First-principles data

1. KO3Br in R3m: GW (G₀W₀@PBEsol) theoretical min. direct gap 6.602 eV
2. rock-salt lead selenide, +1% (111) biaxial strain: LAK theoretical min. direct gap 1.173 eV; vs measured: unstrained PbSe (rocksalt, Fm-3m): smallest direct gap = 0.29 eV (300 K, direct)
3. tetragonal SrHfO3 in I4/mcm, +2.25% uniaxial strain along [100], other dimensions held: HSE06@PBE theoretical min. direct gap 5.720 eV; vs measured: SrHfO3 (Pnma): band gap = 6.1 eV (film, spectroscopic ellipsometry)
4. YAl4BN6 in P3m1: GW (G₀W₀@PBE) theoretical min. direct gap 3.827 eV